Calculated properties

With PBE, we obtain for GaAlN<sub>2</sub>O<sub>8</sub> [No. 5] (ε<sub>biax</sub> = -0.8% in the (001) plane) a volume of 11 Å³ per atom.

With PBE, we obtain for Sn<sub>3</sub>GeSi<sub>2</sub>N<sub>8</sub> [No. 6] (ε<sub>biax</sub> = +0.8% in the (010) plane) a volume of 14 Å³ per atom.

When unstrained La3Ni2B2N3 (I4/mmm) is measured, the volume is 14.38 Å³/atom (diffraction). Calculations on La<sub>3</sub>Ni<sub>2</sub>B<sub>2</sub>N<sub>3</sub> [No. 139] (ε<sub>biax</sub> = -1.2% in the (001) plane) with r²SCAN yield a volume of 14 Å³ per atom.

Experimentally, V2O5 (Pmmn) has a volume of 12.80 Å³/atom (292 K, diffraction). With PBEsol, we obtain for α-V<sub>2</sub>O<sub>5</sub> [No. 59] a volume of 13 Å³ per atom.

With LDA, we obtain for In<sub>2</sub>PI [No. 187] a volume of 35 Å³ per atom.

With PBE, we obtain for Sb2Ga2N3As [Cm] a volume of 20 Å³ per atom.

Measurements on unstrained Cu2HgGeS4 (I-42m) find a volume of 19.84 Å³/atom (diffraction). Calculations on stannite-type Cu<sub>2</sub>HgGeS<sub>4</sub> (+0.75% [110] uniaxial strain) with PBEsol yield a volume of 20 Å³ per atom.

With LDA, we obtain for HfCo3Si4 [Pm] a volume of 12 Å³ per atom.